Simulation summary

formula; symmetry; case; theory; remark; result; experimental value
MnV2O4; Fd-3m; -; LDA; -; largest on-site spin moment 4.149 μB; ordered moment 4.2 μB (for Mn, roughly, at 5 K, by neutron diffraction, on a powder)
lithium lead chromium fluoride LiPbCr2F9; C2/c; -; PBE+U; -; magnetic moment per atom 0.00 μB/atom; -
spinel MgRh2O4; -; under uniaxial strain of -3% in the [001] direction; HSE06@PBE; doubtful: the step to a band edge, which was taken from another method's bands, may not hold here; calculated Eg 2.85 eV; -
CoNiGeSi; Pmc21; -; PBE; -; density of states within about 0.2 eV of the Fermi energy 0.344 states/eV per atom; -
tantalum hafnium carbide TaHfC2; R-3m; -; PBEsol; -; formation energy -0.88 eV atom⁻¹; -
beta-Si3N4; P63/m; at 7.5 GPa; PBEsol; -; calculated minimum direct band gap 4.478 eV; Si3N4 (Fd-3m) at ambient pressure: band gap 4.85 eV (powder, soft X-ray emission and absorption)
MnRhAg2; Fm-3m; at 3 GPa; PET-OMat-S (machine-learned potential); -; V/N 15.2 Å^3/atom; -
Mn2GeO4; P212121; -; PBE+U; -; magnetic moment per atom 0.00 μB/atom; -
intermetallic ScMo2Cr; P2/m; -; PBEsol; -; "minimum first-shell coordination distance d_min of Cr 2.620 Å; d_max from Cr to its first coordination shell 2.748 Å"; -
ScLaBiFeO6; R3; -; PBEsol; -; formation energy -2.43 eV atom⁻¹; -
MgZnBi4O12; Pm; +1.6% biaxial strain in the (001) plane; PBEsol; -; "lattice parameter a 5.430 Å; unit-cell edge length b 7.979 Å; c 5.660 Å; crystallographic density Dx 7.568 g/cm3; nearest-neighbor distance averaged over all atoms 2.092 Å; minimum first-shell coordination distance d_min of Bi 2.075 Å"; -
intermetallic V2ReRu; Fm-3m; -; PBE; doubtful; avg. Fermi velocity vF 2.933 10⁵ m/s; -
TiVGe2Si2; F222; -; PBE; -; density of states within about 0.2 eV of the Fermi energy 0.361 states/eV per atom; -
intermetallic NaCu2; Fd-3m; lattice fixed to that of NaAg2; PBEsol; -; "density of states within about 0.2 eV of the Fermi energy 0.350 states/eV per atom; modulus of rigidity (Hill average) 13.68 GPa; E_Hill 28.90 GPa; elastic constant C11 29.02 GPa; elastic constant C12 1.78 GPa; elastic constant C44 13.72 GPa"; -
ordered RuGe0.5Si0.5; P21; -1% isotropic strain within the (001) plane; PBEsol; -; "lattice parameter a 4.705 Å; unit-cell edge length b 4.713 Å; c 4.824 Å; crystallographic density Dx 9.404 g/cm3; nearest-neighbor distance averaged over all atoms 2.404 Å; minimum first-shell coordination distance d_min of Ge 2.427 Å"; -
titanium silicide TiSi; Fm-3m; -; PBEsol; -; "crystallographic density Dx 3.944 g/cm3; nearest-neighbor distance averaged over all atoms 2.519 Å; lattice parameter a 5.039 Å; ⟨dNN⟩ (Si site, 6-fold coordination) 2.519 Å"; TiSi (orthorhombic, Pnma): density 4.24 g/cm³
intermetallic Fe14CoNi; Cmmm; -0.5% isotropic strain within the (001) plane; EAM (force field); -; V/N 11.6 Å^3/atom; -
shandite-type Ni3Pb2Se2; R-3m; -; PBEsol; -; density of states within about 0.2 eV of the Fermi energy 0.554 states/eV per atom; -
NbCl5; I4/m; -; HSE06; -; calculated Eg 2.73 eV; NbCl5 (C2/m): band gap 2.7 eV
molybdenum phosphide MoP; P-6m2; -2% isotropic strain within the (0001) plane; PBE; -; perpendicular strain ε⊥ along the (0001) normal 1.321 %; -
AgCrSSe; R3m; at 1.5 GPa; PBE; -; largest on-site spin moment 2.742 μB; -
Rb2SrSnIBr5; Pmmm; at 0.5 GPa; PET-MAD-S 1.6+D3(BJ) (machine-learned potential); -; V/N 40.5 Å^3/atom; -
ordered W0.5Mo0.5S2; -; 2D sheet; r²SCAN; -; IP 6.02 eV; -
MoSnS2Se2; -; sheet; r²SCAN; -; formation energy -0.40 eV atom⁻¹; -
thallium tin selenide Tl2SnSe3; P-1; -; PBEsol; -; formation energy -0.34 eV atom⁻¹; -
cobalt hafnium zirconium silicide Co6HfZr2Si6; C2/m; under uniaxial strain of +0.75% in the [100] direction; PBE; -; "d_max from Si to its first coordination shell 2.366 Å; mean transverse strain ε_trans -0.201 %"; -
BaNi2PAs; P4mm; -; PBE; -; V/N 19.5 Å^3/atom; -
beta-quartz SiO2; -; -; revPBE; doubtful; hole effective mass (harmonic mean over directions) 3.140 m₀; -
B2 MgAu; Pm-3m; +3% isotropic strain within the (111) plane; PET-OMat-S (machine-learned potential); -; V/N 18.8 Å^3/atom; unstrained MgAu (Pm-3m): volume 17.48 Å³/atom (diffraction)
rosiaite-type PbSb2O6; -; +1.6% isotropic strain within the (10-10) plane; PBEsol; -; me* 0.39 m₀; -
lithium niobium oxide LiNbO3; C2/m; uniaxial ε_[010] = +1.6%, ε⊥ = 0; PET-OMat-S (machine-learned potential); -; "elastic strain energy 1.788 meV per atom; σ (uniaxial, tension positive) 2.777 GPa"; -
intermetallic CoCuAl; F-43m; -; EAM (force field); -; V/N 15.3 Å^3/atom; -